First-principles data

With DFT-HSE06, we obtain for rubidium manganese bromide (Rb2MnBr4) in I4/mmm (remark: not the ground state) a theoretical energy band gap of 3.56 eV.

Calculations on RuWCo2 in Pmm2 (3 + 3 superlattice) with DFT-PBEsol yield a crystallographic density D_x of 13.70 g/cm³, an average distance from each atom to its closest neighbor of 2.516 Å, an a-axis lattice constant of 2.616 Å, a unit-cell parameter b of 12.46 Å, a unit-cell parameter c of 4.495 Å and an average distance d_avg from Ru to the 12 nearest atoms of 2.575 Å.

Calculations on the Co-Cu-Ag compound Co4CuAg in P4/mmm (periodic 1/1 multilayer) with WC yield a formation enthalpy of 0.20 eV atom⁻¹.

Calculations on rock-salt CaO in Fm-3m with AM05 yield a hole eff. mass (directional harmonic avg.) of 0.816 m_0, a Hill-averaged shear modulus G_H of 80.64 GPa, a Young's modulus E in the Hill approximation of 195.3 GPa, an elastic tensor component C11 of 222.0 GPa, an elastic tensor component C12 of 57.95 GPa and an elastic tensor component C44 of 79.73 GPa. Experimentally, it has a shear modulus of 80.59 GPa (lime, 298 K), a Young's modulus of 200 GPa (ceramic), a C11 of 226 GPa, a C12 of 60 GPa and a C44 of 81 GPa (NaCl type, single crystal, 298 K, adiabatic).

With WC, we obtain for the Ca-Co-Ga compound CaCo2Ga2 in Fddd a DOS within ~0.4 eV of E_F of 0.712 states/eV per atom.

With r²SCAN+rVV10, we obtain for CdI2-type PtO2 a crystallographic density D_x of 11.10 g/cm³, an average distance from each atom to its closest neighbor of 2.028 Å, an a-axis lattice constant of 3.122 Å, a unit-cell parameter c of 4.025 Å and an average distance d_avg from Pt to the 6 nearest atoms of 2.028 Å. When PtO2 (P-3m1) is measured, the density is 10.2 g/cm³ and a = 3.1, c = 4.161 Å (α, CdI2 type, powder X-ray diffraction).

With DFT-PBEsol, we obtain for ordered Ta0.5Nb0.5Pd3 in P2_1/m (periodic 2/2 multilayer) a formation enthalpy of -0.48 eV atom⁻¹.

Calculations on rhombohedral KNbO3 in R3m with DFT-HSE06 yield a mean atomic volume of 12.9 Å³ per atom. Experimentally, KNbO3 (P4mm) has a volume of 12.98 Å³/atom (diffraction).

With DFT-r2SCAN, we obtain for Ta5Nb5Ru2 in P2/c (2 + 2 superlattice) a formation enthalpy of -0.21 eV atom⁻¹.

Calculations on vanadium iridium silicide (VIr2Si3) in R3m with DFT-PBEsol yield a DOS within ~0.4 eV of E_F of 0.407 states/eV per atom.

Calculations on cadmium nickel tin nitride (CdNiSn2N4) in I-4 (periodic 1/1 multilayer) with SevenNet-l3i5 (machine-learned potential) yield a θ_D from elastic constants of 310.1 K.

Calculations on LaBrClI in Pm (1 + 1 superlattice) with DFT-r2SCAN yield a formation enthalpy of -2.39 eV atom⁻¹.

Calculations on NbS2 in P63/mmc with rVV10 yield a DOS within ~0.4 eV of E_F of 0.615 states/eV per atom.

Calculations on RhSiS in P2_1/c with DFT-PBEsol yield a formation enthalpy of -0.67 eV atom⁻¹.

With DFT-HSE06, we obtain for ordered Mg0.5Zn0.5SnSb2 in P222_1 (periodic 2/2 multilayer) a crystallographic density D_x of 5.097 g/cm³, an average distance from each atom to its closest neighbor of 2.748 Å, an a-axis lattice constant of 6.444 Å, a unit-cell parameter b of 12.84 Å, a unit-cell parameter c of 6.414 Å and an average distance d_avg from Zn to the 4 nearest atoms of 2.689 Å.

Calculations on vanadium molybdenum silicide (V3Mo3Si2) in R-3 (periodic 2/2 multilayer) with DFT-r2SCAN yield a mean atomic volume of 13.6 Å³ per atom.